Computed values

Crystal & Space group & Case & Method & V/N [Å³/atom] & expt. \\
\hline
Sr2Cu & I4/mcm & - & PET-MAD-S 1.6 (machine-learned potential) & 35.9 & - \\
Mg$_{2}$RuH$_{6}$ & Fm$\bar{3}$m, #225 & - & optB88-vdW & 8.1 & - \\
Ni$_{2}$AgGa$_{2}$ & P$\bar{3}$m1, #164 & - & r2SCAN & 14.5 & - \\
Zr$_{5}$CN$_{4}$ & P$\bar{6}$m2, #187 & - & vdW-DF-cx & 12.5 & - \\
CuGaSTe & I2$_{1}$2$_{1}$2$_{1}$, #24 & - & PET-OMAD-S (machine-learned potential) & 22.3 & - \\
NiCN$_{2}$ (nickel carbodiimide) & R$\bar{3}$m, #166 & - & r2SCAN & 9.8 & NiCN2 (P63/mmc): volume = 9.98 Å³/atom (293 K, diffraction) \\
Ca6Se3O2 & C2/m & +0.5% biaxial strain in the (001) plane & PET-MAD-S 1.6 (machine-learned potential) & 22.8 & - \\
ZnC$_{4}$H$_{4}$S$_{4}$ & C2, #5 & - & PBEsol & 16.3 & - \\
Si$_{4}$GePt$_{3}$ & R3, #146 & - & rMS-RPBEl & 16.7 & - \\
Ca2ScS3 & P-3m1 & - & r2SCAN & 20.9 & - \\
zinc blende cadmium selenide & - & +2% biaxial strain in the (110) plane & r2SCAN & 29.5 & unstrained CdSe (P63mc): volume = 28.05 Å³/atom (diffraction) \\
ZnGeAs$_{2}$ (zinc germanium arsenide) & Pna2$_{1}$, #33 & - & SG4 & 22.3 & ZnGeAs2 (I-42d): volume = 22.40 Å³/atom (diffraction) \\